Simulation summary

Sn2FeZr5 (I4/mcm) was studied in r²SCAN+rVV10, where its site magnetic moment (max.) equals 2.57 μ_B, its saturation magnetisation μ_0M_s equals 0.08 T, its magnitude of the spin polarisation of the Fermi-level density of states equals 28 % and its lowest energy among non-FM spin configurations, referenced to FM equals 16 meV per magnetic atom.
Within r2SCAN, K2CaMgH6 (Fm-3m) is found to have an atomic volume of 14.9 Å^3/atom.
Within r2SCAN, Na2K (Imma) is found to have a density of 0.93 g/cc, an E_coh of 0.97 eV per atom and an electronic density of states at the Fermi level N(EF) of 0.554 per eV per atom.
Tc4O11F6 (P-1) was studied in an independent-particle absorption spectrum (r²SCAN+rVV10, shifted to HSE06's gap), where its birefringence value (Δn) at λ = 589 nm equals 0.345, its real refractive index (589 nm) equals 2.36 and its computed offset of the absorption edge above Eg equals 0.07 eV.
KGeH3 (potassium germyl) (Cm) was studied in r²SCAN+rVV10, where its ΔEf equals -0.17 eV per atom.
In experiments on CaSb2O6 (P-31m), the volume is 13.27 Å³/atom (294 K, diffraction). Within r2SCAN, CaSb2O6 (P321) is found to have an atomic volume of 12.7 Å^3/atom.
Experiment gives CoGe2 (phase not stated) a resistivity of 35 μΩ cm. CoGe2 (cobalt digermanide) (Fm-3m) was studied in PBEsol, where its bulk resistivity at room temperature equals 18.0 uOhm cm.
CdLiSb (P63mc) was studied in HSE06, where its computed Eg^dir equals 0.70 eV.
Within r²SCAN+rVV10, OsO2F (Imma) (remark: the magnetic order is undecided) is found to have a magnetic moment per atom of 0.05 μ_B/atom.
Within DD-r²SCANH with spin-orbit coupling, NaCs3O (P63/mmc) is found to have a computed Eg of 0.84 eV.
Within r²SCAN+rVV10, sylvanite (AuAgTe4) is found to have a ΔEf of -0.08 eV per atom.
Within r2SCAN, Ir2Pt2B (P3m1) is found to have a density of 19.72 g/cc, an E_hull (compound itself excluded from the hull) of 70 meV atom⁻¹, an E_coh of 6.47 eV per atom and an electronic density of states at the Fermi level N(EF) of 0.87 per eV per atom.
Sn3Pt2NiMg3 (I-4m2) was studied in r2SCAN, where its solar absorptance αs (flat surface) equals 27 %, its localised surface plasmon Q factor (−ε1/ε2) for 633 nm light equals 1.28, its reflectance at 633 nm equals 70 %, its luminous transmittance in daylight (10 nm film) equals 48 %, its 633 nm reflectivity contrast between light polarizations equals 1 points and its imaginary part of the interband dielectric function averaged over 800–2500 nm equals 24.9.
RaLiCl3 (I4/mcm) was studied in r2SCAN, where its E_hull (compound itself excluded from the hull) equals 14 meV atom⁻¹.
AlGe2Br4F3 (P-6m2) was studied in rev-vdW-DF2, where its atomic volume equals 23.9 Å^3/atom.
OsRuZr4Si4 (Cm) was studied in PBEsol, where its mean linear thermal expansion coefficient at room temperature (full QHA, PBEsol) equals 6.9 ppm/K and its fraction of the positive thermal expansion canceled by negative-Grüneisen modes at room temperature (PBEsol) equals 0.0 %.